Simulation summary

formula  space group  theory  calculated energy gap [eV]  observed
HfSc₂O₅  Pnma  G0W0 with spin-orbit coupling  4.96  -
ZnCu₂Ni  P4/mmm  r2SCAN  0.00  -
zinc-blende GaP  F-43m  HSE06  2.28  band gap = 2.26 eV (300 K)
SnTiO₄  Cmmm  DD-RSH-CAM with spin-orbit coupling  4.49  -